Calculated properties

formula; space group; system; theory; mean atomic volume [Å^3/atom]; experiment
fluorite-type PtSn₂; -; -1% biaxial strain parallel to (111); DFT-r2SCAN; 23; unstrained PtSn2 (Fm-3m): volume 22.19 Å³/atom (diffraction)
Al₆CuPt₂; P3̄m1, #164; -; r2SCAN+SOC; 17; -
BaSrAg4Ge2Si2; Amm2; +4.5% biaxial strain in the (001) plane; DFT-HSE06; 23; -
AuTi₂W; Ama2, #40; -; BEEF-vdW; 17; -
GeTi₇; Pm3̄, #200; -; PET-OMat-S (machine-learned potential); 17; -
Al₂GaSb₃; I4̄m2, #119; at 0.5 GPa; DFT-HSE06; 29; -
Y₂O₂Se (yttrium oxyselenide); P3̄m1, #164; +2.4% biaxial strain parallel to (0001); PET-OMat-S (machine-learned potential); 18; -
Y₂Ge₂O₇ (yttrium digermanate); C2/m, #12; -; r2SCAN+D3(BJ); 14; Y2Ge2O7 (P41212): volume 13.02 Å³/atom (diffraction)
C₃TaTiW; P6̄, #174; -; r2SCAN+rVV10; 11; -
Se (elemental selenium); C2/m, #12; at 2 GPa; rVV10; 26; Se (P21/c) at ambient pressure: volume 30.28 Å³/atom (diffraction)
C₄CrHfSi₂; P3m1, #156; -; MS-PBEl; 12; -
NbNi₂Si₂; I4/mmm, #139; -; BLYP; 14; -
AuRh₃Ti₂; P2/m, #10; -; HISS; 14; -
InNb₂O₈Y; P2, #3; -; DFT-r2SCAN; 12; -
wolframite-type magnesium wolframate; -; +2% biaxial strain parallel to (001); PET-OMAD-S (machine-learned potential); 11; unstrained MgWO4 (P2/c): volume 10.98 Å³/atom (diffraction)
LiO (dilithium peroxide); P4₂/mnm, #136; -1.6% [100] uniaxial strain; PET-OMat-S (machine-learned potential); 10; unstrained LiO (P63/mmc): volume 8.37 Å³/atom (diffraction)